DFT results

At the GGA-PBEsol level, orthorhombic ordered Mg<sub>0.25</sub>Cd<sub>0.25</sub>Zn<sub>0.25</sub>Hg<sub>0.25</sub>Te in Pmm2 (-2% strain applied along the [010] axis) shows a mean electron mass of 0.07 electron masses.
At the r2SCAN meta-GGA level, Ag3Cu2NiSn2 in R3m (at 4 GPa) shows a change in volume of -3.351 %.
At the HSE06 hybrid DFT level, triclinic O<sub>5</sub>SbSrV in P-1 (ε<sub>biax</sub> = -2% in the (100) plane) shows a longest distance from V to its first shell of neighbours of 1.749 Å and a strain normal to the (100) plane of 0.883 %.
According to HSE06 hybrid DFT, hexagonal barium digermanide in P6/mmm (remark: doubtful: it includes the strain energy of another functional's geometry) has an energy of formation of -0.46 eV per atom.
According to HSE06 hybrid DFT, rhombohedral AlInMgO<sub>6</sub>Pb in R3 has a volume of 11.3 Å³ per atom.
According to GGA-PBEsol, tetragonal Cu<sub>8</sub>W in I4/mmm (using the WNi<sub>8</sub> cell parameters) has a density of states within about 0.2 eV of the Fermi level of 0.571 states/eV per atom, a shear modulus (Hill average) of 71.95 GPa, a Young's modulus (Hill average) of 198.9 GPa, an elastic constant C11 of 421.8 GPa, an elastic constant C12 of 153.5 GPa and an elastic constant C13 of 265.4 GPa.
According to GGA-PBEsol, orthorhombic Ga<sub>2</sub>O<sub>8</sub>SbTa in Cmmm has an energy of formation of -2.08 eV per atom.
At the DFT-LDA level, MoCu4 in I4/m shows a theoretical band gap of 0.00 eV.
According to mBEEF, Fe2Co7Pt3 in Cm has a theoretical band gap of 0.00 eV.
According to r2SCAN meta-GGA, trigonal CdCl<sub>6</sub>CsY in P312 (remark: doubtful) has a hole mass (harmonic mean over directions) of 7.634 m_e.
According to HSE06 hybrid DFT, trigonal ordered SrCd<sub>0.5</sub>Zn<sub>0.5</sub>OSe in P3m1 has a theoretical smallest direct gap of 2.579 eV, a hole mass (harmonic mean over directions) of 0.464 m_e, a shear modulus (Hill average) of 27.15 GPa, a Young's modulus (Hill average) of 70.37 GPa, an elastic constant C11 of 100.7 GPa and an elastic constant C12 of 44.66 GPa.
According to HSE06 hybrid DFT, orthorhombic indium tungstate (ε<sub>biax</sub> = +1.5% in the (001) plane) has a volume of 19.4 Å³ per atom. When unstrained In2W3O12 (Pbcn) is measured, the volume is 18.38 Å³/atom (diffraction).